Crystal  Space group  System  experimental value  Functional  Remark  Result
4H-GaSe  -  atomically thin sheet, 1-layer-thick film  -  r2SCAN+D3(BJ)  -  mean distance to the nearest neighbour 2.446 Å; height between the outermost atoms 4.755 Å; lattice constant a 3.752 Å
CsPbF3  Amm2  -  CsPbF3 (Pm-3m): volume = 21.77 Å³/atom (diffraction)  PET-MAD-S 1.6 (machine-learned potential)  -  volume 22 Å³ per atom
BiSeCl  Pnma, #62  -  -  PBE+D4  -  calculated smallest direct gap 1.682 eV
BaSrCuO2Br  R3m  Na substituting for Ba, 1 in 4  -  DFT-LDA  -  lattice constant a 4.018 Å; lattice constant c 28.39 Å; mean distance from the doped site to its 3 nearest neighbours 2.292 Å; change in volume per atom -2.659 %
Ta₂O₅  Cmmm, #65  (010) surface plane, film thickness 6.5 Å  -  HSE06@PBE  -  ionization potential 6.8 eV
CsKPdBr₄  Pmmm, #47  -  -  PET-OMAD-S (machine-learned potential)  -  shear modulus (Hill average) 5.93 GPa; Young's modulus (Hill average) 14.99 GPa; highest zone-centre vibration of the computed cell 254.7 cm⁻¹; energy of mixing from K2PdBr4 and Cs2PdBr4 in the P4/mmm structure 3.888 meV/atom
In4Se3S  Pmn21  sheet, 2 layers  -  RPBE+D3  -  hole mass (harmonic mean over directions) 2.673 m_e
Sn2SSe  Pmn21  (100) surface, 8.2 Å film  -  DFT (PBE)  -  surface energy 0.3 J/m²
Mo  -  (001) surface plane, film thickness 9.5 Å  Mo (Im-3m): mean surface energy = 1.96 J/m² (solid-vapor, at the melting point)  MEAM (force field)  -  surface energy 2.9 J/m²
costibite CoSbS  -  (100) surface plane, film thickness 7.2 Å  -  DFT (PBE)  -  density of states within about 0.2 eV of the Fermi level 0.744 states/eV per atom
BaHCl  P4/nmm, #129  (100) surface plane, film thickness 8.8 Å  -  rSCAN  -  electron affinity 1.1 eV
Ru2Al3  I4/mmm  Hg substituting for Al (next to 6 Al and 8 Ru), 1 in 15  -  DFT (PBEsol)  -  density of states within about 0.4 eV of the Fermi level 0.319 states/eV per atom
HfTaTiRuO8  P-1  -  -  DFT (PBEsol)  -  volume 11 Å³ per atom
TaNb₂BiO₁₀  Amm2, #38  neutral O-site vacancy (site 2 of 6), 28-atom supercell, referenced to the pure elements  -  DFT (PBEsol)  doubtful: it includes the strain energy of another functional's geometry  formation energy -0.7 eV
Sn₂CGe  Pmn2₁, #31  B on the C site, 1 of 8 replaced  -  DFT (PBEsol)  -  lattice constant a 3.840 Å; lattice constant b 8.001 Å; lattice constant c 5.584 Å; mean distance from the doped site to its 4 nearest neighbours 2.264 Å; change in volume per atom 0.280 %
Ta2N  P-3m1  -  a = 3.048, c = 4.918 Å (Mo2C type, pseudohexagonal); Ta2N (P63/mmc): density = 15.6 g/cm³ (300 K, bulk material)  DFT (PBE)  -  lattice constant a 3.104 Å; lattice constant c 4.881 Å; density 15.32 g/cm³; mean distance to the nearest neighbour 2.180 Å; shortest distance between two atoms 2.180 Å
HfZr2N3  C2/m  -  -  MACE-MPA-0 (machine-learned potential)  -  formation energy -1.8 eV per atom
MoSeTe  R3m, #160  atomically thin sheet, 1-layer-thick film  -  DFT (PBEsol)  doubtful  electron affinity 4.2 eV
LaCu₃Pt₂  P6/mmm, #191  -  -  DFT (r2SCAN)  -  density 11.82 g/cm³; mean distance to the nearest neighbour 2.677 Å; lattice constant a 5.245 Å; lattice constant c 4.244 Å; mean distance from Cu to its 6 nearest neighbours 2.612 Å; mean distance from Pt to its 6 nearest neighbours 2.607 Å
PtPd₂NiSi₄  P4mm, #99  biaxially strained by -2.4% in the (001) plane  -  DFT (r2SCAN)  -  density of states within about 0.4 eV of the Fermi level 0.243 states/eV per atom
α-SnSe  -  atomically thin sheet, 3-layer stack  SnSe (orthorhombic (GeS-type, Pnma)): ionisation energy = 4.92 eV ((100) face, XPS secondary cut-off)  rev-vdW-DF2  -  ionization potential 4.5 eV
ScVTe₁₀  Amm2, #38  atomically thin sheet, 1-layer-thick film  -  PBE+D3(BJ)  doubtful  work function 4.8 eV
rock-salt ScN  Fm-3m  (001) surface, 11.2 Å film  -  DFT-LDA  doubtful: it includes the strain energy of another functional's geometry  surface energy 1.5 J/m²
WAs₂  C2/m, #12  -  a = 9.079, b = 3.318, c = 7.692 Å (on the paper's own axes)  DFT (PBE)  -  lattice constant a 9.166 Å; lattice constant b 3.350 Å; lattice constant c 7.742 Å; density 10.68 g/cm³; mean distance to the nearest neighbour 2.568 Å; β of the conventional cell 119.2 °
FeCoNi  Imm2, #44  (100) surface plane, film thickness 3.7 Å  -  DFT (PBE)  doubtful  spin polarisation near the Fermi level -69.75 %
ordered Zr₀.₂₅Hf₀.₂₅Ti₀.₅O₂  P1̄, #2  -  -  hybrid DFT (HSE06)  -  calculated band gap 3.6 eV
HfCoNiSi2  C2/m  -  -  r2SCAN+rVV10  doubtful: it includes the strain energy of another functional's geometry  formation energy -0.7 eV per atom
Hf3NbO8  Pmm2  neutral Hf interstitial, 24-atom cell  -  DFT (PBE)  doubtful: the average over energy may be far from the value at the Fermi level itself, and can even change the other way  density of states within about 0.4 eV of the Fermi level 0.265 states/eV per atom
antiferrodistortive SrTiO₃  -  (100) surface plane, film thickness 11.0 Å  bulk SrTiO3 (perovskite, I4/mcm): band gap = 3.26 eV (single crystal, 3 K, optical absorption)  hybrid DFT (HSE06)  -  calculated smallest direct gap 4.100 eV
ordered BiSbSe₀.₅Te₂.₅  Pm, #6  -  -  PET-OMAD-S (machine-learned potential)  doubtful: it includes the strain energy of another functional's geometry  formation energy -0.2 eV per atom
Si₂GeO₆  C2, #5  -  -  DFT (PBEsol)  -  mean electron effective mass 0.52 electron masses
Al3P2As  P3m1  (11-20) surface, 3.9 Å film  -  PBE+D3(BJ)  -  electron affinity 3.7 eV